mercury aluminum fluoride (HgAlF₄) (space group P1̄)
functional: hybrid DFT (HSE06)
calculated minimum direct band gap: 4.52 eV
calculated band gap with SOC: 4.36 eV

CeLi₂Br₂Cl₄ (space group C2/m)
functional: r²SCAN+rVV10
magnetic moment: 0.0 μB/atom

Zn3SeS2 (space group Cmc21)
functional: hybrid DFT (HSE06)
calculated band gap: 2.7 eV

cesium tin fluoride (space group R3m), gap: HSE06
functional: the Bethe-Salpeter equation (on r²SCAN's bands, from HSE06's gap)
first optically allowed excitonic transition energy (using the HSE06 bandgap): 3.42 eV

cesium yttrium copper bromide (Cs₂YCuBr₆) (space group Fm3̄m)
functional: r²SCAN, of the electrons alone
refractive index: 1.907
n_max − n_min: 0.000

potassium molybdenum oxide (K₂Mo₄O₁₃) (space group P6)
functional: DFT (r2SCAN)
V/N: 15 Å3/atom
experiment: K2Mo4O13 (P-1): volume = 14.75 Å³/atom (diffraction)

barium gallium tin hydride (BaGaSnH) (space group P3m1)
functional: r²SCAN with independent particles and G0W0's gap, where absorption reaches 1 per μm
absorption onset (α = 1 μm⁻¹): 0.83 eV

bismuth dioxide (space group C2/c)
functional: r²SCAN+rVV10
largest Brillouin scattering figure of merit n⁷p²/ρv: 369 10⁻⁹ m² s/kg
pressure derivative of the average refractive index (dn/dP): 2.64 10⁻³ per GPa
highest photoelastic stress coefficient: 22.84 per TPa
highest AO figure of merit for longitudinal acoustic waves: 25.33 10⁻¹⁵ s³/kg

intermetallic LuScPtAu (space group F4̄3m)
functional: r²SCAN, for the best-conducting or the mean polarisation
remark: above a zero of ε1 at 2.61 eV that is too damped to count
energy of the lowest-lying plasmon mode for the most conducting or the mean polarization: 12.67 eV

phosphorus trioxide (space group P2₁/m)
functional: r²SCAN+rVV10
magnetic moment: 0.0 μB/atom

Sr3SnS4 (space group R3m)
functional: evGW0
calculated band gap: 2.1 eV

Ba₅H₂O₂I₄ (space group P4̄)
functional: r²SCAN+rVV10
magnetic moment: 0.0 μB/atom

intermetallic BaHgIn (space group Imm2)
functional: DFT (r2SCAN)
solar absorptance αs (flat surface): 44 %
plasmonic figure of merit −ε′/ε″ at 532 nm: 0.25
spectral reflectance at 532 nm: 53 %
visible light transmittance of a film 10 nm thick: 28 %
difference in %R between polarizations (λ = 532 nm): 18 points

Ta₂B₂O₁₁C₂ (space group Cm)
functional: r²SCAN+rVV10
ρ: 3.31 g/cm^3
decomposition energy (negative if stable): 173 meV/atom
cohesive energy (E_coh): 6.78 eV/atom

Cs2PtI6 (space group Fm-3m), temperature: 300, doping: 20
functional: DFT (r2SCAN)
Fermi surface complexity factor at 300 K for an electron concentration of 10²⁰ cm⁻³: 2.6
thermoelectric power factor (PF) anisotropy ratio, best/worst axis, with electron doping optimized for the best axis (T = 300 K): 1.0
Fermi surface complexity factor at 300 K for a hole concentration of 10²⁰ cm⁻³: 2.0
p-type PF_best/PF_worst at 300 K and the optimal doping for the best axis: 1.0

SnRbSiH (space group P3m1), temperature: 300, bands: hse06, carriers: electrons, doping: 19
functional: phonons at Γ and the response to a field (r²SCAN)
ε_static as supplied to AMSET: 10.2
effective polar-mode energy Epo: 21 meV

CaTiN2 (space group Pmmn)
functional: DFT (r2SCAN)
splitting between the top two valence bands at the VBM: 0.10 eV
smallest vertical gap to the next band up among states near the conduction band edge: 1.72 eV
minimum splitting between the top two valence bands near the VBM: 0.03 eV
max(⟨me*⟩, ⟨mh*⟩): 0.65 m_e

OsO₂F (space group Imma)
functional: r²SCAN+rVV10
calculated band gap: 0.0 eV

lanthanum beryllium oxide (La₂BeO₄) (space group Pnma)
functional: DFT (r2SCAN)
magnetic moment: 0.0 μB/atom

TiGeO₄ (space group P2₁2₁2)
functional: DFT (r2SCAN)
V/N: 10 Å3/atom

intermetallic Ir₂ZnAl (space group P4/mmm)
functional: DFT (r2SCAN)
calculated band gap: 0.0 eV

BeB2N2 (space group P3m1)
functional: DFT (r2SCAN)
E_f: -0.7 eV/atom

lithium nitride hydride (space group P3m1)
functional: hybrid DFT (HSE06)
calculated minimum direct band gap: 1.29 eV

calcium aluminum silicide (Ca₃Al₂Si₄) (space group P3̄m1)
functional: DFT (PBEsol)
Allen–Dynes logarithmic average frequency: 15.8 meV
intrinsic London penetration depth: 62 nm
clean-limit coherence length: 194 nm
relative width of the superconducting gap distribution on the Fermi surface: 83 %
λ⟨ω²⟩: 285 meV²